Simulation summary

At the SevenNet-0 (machine-learned potential) level, Ca6SnPbNF (space group F-43m, no. 216) shows an atomic volume of 24.2 A^3/atom.
According to optPBE-vdW, TaSe2 (tantalum(IV) selenide) (space group R-3m, no. 166) (+3% biaxial strain in the (0001) plane) has an atomic volume of 24.7 A^3/atom. As measured, unstrained TaSe2 (P63/mmc) has a volume of 21.58 Å³/atom (diffraction).